Computed values

[r²SCAN0] barium chlorofluoride in F-43m, #216: computed band gap = 8.64 eV
[r²SCAN+U+rVV10] Cs2RbMn2F9 in C2 (remark: the magnetic order is undecided): magnetic moment = 0.57 μB/atom
[GGA-PBE] double perovskite TaLuCa2O6: density = 6.75 g/cm³, energy above competing phases = -5 meV/atom, cohesive energy = 6.67 eV/atom
[r2SCAN meta-GGA] Mn2RbP2H in I4mm, #107: formation energy = -0.58 eV/atom
[GGA-PBE] layered lithium chromite in R-3m, #166: computed least direct gap = 1.98 eV
[r2SCAN meta-GGA] Ti4TcSi3 in I4/mcm: energy above competing phases = 5 meV/atom, states at Fermi level = 0.42 per eV per atom
[r2SCAN meta-GGA] Rb4AgAu4Zn in C2/m: volume = 33.2 Å³/atom
[r²SCAN+U] iron orthotantalate in P2/c, #13: spin polarisation of a current along its best direction = 0.0 %, largest altermagnetic splitting = 0.00 eV, mean altermagnetic splitting = 0.000 eV
[r²SCAN+U] FeLiF4 in P2_1/c, #14: density = 3.53 g/cm³, energy above competing phases = 1 meV/atom
[r2SCAN meta-GGA] Li3Co2Fe2O8 in C2/m: largest atomic moment = 3.85 μB, magnetisation = 0.26 T, lead of parallel spins over the best other order = -32 meV per magnetic atom
[GGA-PBE] Zn4La in I4/mmm, #139: volume = 19.9 Å³/atom [lab value: Zn4La (Cmcm): volume 20.01 Å³/atom (296 K, diffraction)]
[r2SCAN meta-GGA] GaTc2Nb in Fm-3m, #225: formation energy = -0.28 eV/atom